* tetragonal MoSi2C3 [I-4m2, No. 119]: hybrid DFT (HSE06) (remark: doubtful: it includes the strain energy of another functional's geometry) formation energy 0.27 eV/atom
* orthorhombic GaY2Si2 [Immm, No. 71]: DFT-PBEsol phonon-limited resistivity at 300 K 24.4 μΩ cm
* tetragonal PbIn4S3 [I4/mmm, No. 139]: DFT (r2SCAN) lowest optical phonon at the zone centre (negative if imaginary) -39.19 cm⁻¹
* wurtzite AlN [P63mc, No. 186]: DFT (r2SCAN) (remark: doubtful) lattice thermal conductivity across the c axis at 300 K 336.3 W/(m K); vs experimental value: thermal conductivity 260 W/(m K) (wurtzite)
* GaAl3N4 [P3m1], -1.2% uniaxial strain along [0001]: hybrid DFT (HSE06) calculated smallest direct gap 4.846 eV; vs experimental value: Al0.75Ga0.25N (alloy, wurtzite, P63mc): band gap 5.25 eV (film, 300 K, deep-UV photoluminescence)
* tetragonal Al3AgAs2Se2 [P-4m2, No. 115]: DFT (LDA) lowest optical phonon at the zone centre (negative if imaginary) 37.15 cm⁻¹
* tetragonal AlMoV4 [P4/mmm, No. 123]: HISS density of states within about 0.4 eV of the Fermi level 0.598 states/eV per atom
* tetragonal SbSO [I4/mmm, No. 139]: hybrid DFT (HSE06) (remark: doubtful) calculated smallest direct gap 1.416 eV